compound & space group & system & method & remark & result & expt. \\
\hline
Hg2MgSTe2 & P3m1 & - & GGA-PBEsol & - & ρ 6.408 g/cm^3; nearest-neighbor distance averaged over all atoms 2.640 Å; unit-cell parameter a 4.452 Å; c 10.76 Å; mean distance d_avg of the 4 nearest atoms from the Mg site 2.675 Å & - \\
AgRbO & I4/mmm & - & r²SCAN & - & ρ 4.748 g/cm^3; nearest-neighbor distance averaged over all atoms 2.310 Å; unit-cell parameter a 10.05 Å; c 5.802 Å; mean distance d_avg of the 4 nearest atoms from the Rb site 2.869 Å & a = 10.025, c = 5.67 Å (diffraction) \\
HfSiO4 (hafnium silicate) & P2_1/c & - & GGA-PBEsol & - & ρ 7.552 g/cm^3; nearest-neighbor distance averaged over all atoms 1.826 Å; unit-cell parameter a 5.304 Å; unit-cell parameter b 4.545 Å; c 5.278 Å; lattice angle β of the conventional cell 110.7 degrees & HfSiO4 (zircon type (hafnon), I41/amd): density 6.97 g/cm³ (synthetic) \\
AlB2P3 & Cmcm & - & rev-vdW-DF2 & - & ρ 2.224 g/cm^3; nearest-neighbor distance averaged over all atoms 1.931 Å; unit-cell parameter a 3.381 Å; unit-cell parameter b 18.39 Å; c 6.796 Å; average first-shell bond length around the P site 1.893 Å & - \\
ZnNS3 & C2/m & - & PBE+D3(BJ) & - & ρ 3.485 g/cm^3; nearest-neighbor distance averaged over all atoms 1.867 Å; unit-cell parameter a 5.592 Å; unit-cell parameter b 9.665 Å; c 6.540 Å; lattice angle β of the conventional cell 108.8 degrees & - \\
CrCdO2 & Cmmm & - & GGA-PBE & - & ρ 6.364 g/cm^3; nearest-neighbor distance averaged over all atoms 2.087 Å; unit-cell parameter a 5.754 Å; unit-cell parameter b 11.85 Å; c 3.007 Å; mean distance d_avg of the 6 nearest atoms from the Cr site 2.195 Å & - \\
half-Heusler BiNiY & F-43m & - & GGA-PBEsol & - & ρ 9.078 g/cm^3; nearest-neighbor distance averaged over all atoms 2.767 Å; unit-cell parameter a 6.390 Å; mean distance d_avg of the 8 nearest atoms from the Ni site 2.767 Å & a = 6.412 Å (polycrystal) \\
Fe (iron) & Fm-3m & -0.8% (001) biaxial strain & GGA-PBEsol & doubtful & ρ 9.495 g/cm^3; nearest-neighbor distance averaged over all atoms 2.387 Å; shortest Fe nearest-neighbour distance 2.387 Å; distance from Fe to its farthest first-shell neighbor 2.406 Å; relative change in the (001) interplanar spacing 0.805 % & unstrained Fe (bc cubic, Im-3m): density 7.86 g/cm³ (293 K) \\